Calculated properties

- CaNb2O6 in P-31m: r²SCAN atomic volume 13.3 Å³ per atom; vs expt.: CaNb2O6 (Pbcn): volume = 12.41 Å³/atom (diffraction)